1. SrFeGe2 [P21/m]: r²SCAN density of states at the Fermi level 0.46 per eV per atom
2. FrP [P212121]: r2SCAN+rVV10 energy above the convex hull 18 meV atom⁻¹, theoretical density 5.81 g cm⁻³, energy of formation including the spin-orbit interaction -0.504 eV per atom
3. tetragonal indium monotelluride [I4/mcm]: r2SCAN+rVV10 bulk elastic modulus 25 GPa [observed: bulk modulus = 28.7 GPa (high-pressure diffraction)]
4. C8H12CuN6O8 [P21/c]: r2SCAN+rVV10 spacing between the uppermost valence band and the next one of like spin 0.00 eV
5. YPdSi [Pmmn]: r²SCAN CIE 1976 lightness 73, CIELAB a* 0.00, colour coordinate b* -1, CIE 1976 a,b chroma 1
6. ScNb2Ga2 [P4/mbm]: r²SCAN unscreened free-electron (Drude) plasma energy 3.37 eV, lowest unscreened intraband plasma energy over electric-field directions 2.65 eV, lowest plasmon energy ħω_pl 17.19 eV, fraction of incident sunlight absorbed by an opaque specimen 48 %, light transmittance τ_v of a 10 nm layer 29 %, hyperbolic window width 0.00 eV
7. Sc2HfZr3N6 [C2/m]: r²SCAN Hf–N nearest-neighbor distance 2.25 angstrom, Sc–N nearest-neighbor distance 2.26 angstrom, Zr–N nearest-neighbor distance 2.28 angstrom
8. Ca2NbN3 [Cmc21]: r2SCAN shifted to the HSE06 gap static refractive index n(0) 2.31, ε_∞ 5.35, index of refraction n for 589 nm light 2.42, optical birefringence (λ → ∞) 0.072, birefringence value (Δn) at λ = 589 nm 0.075, Abbe number 17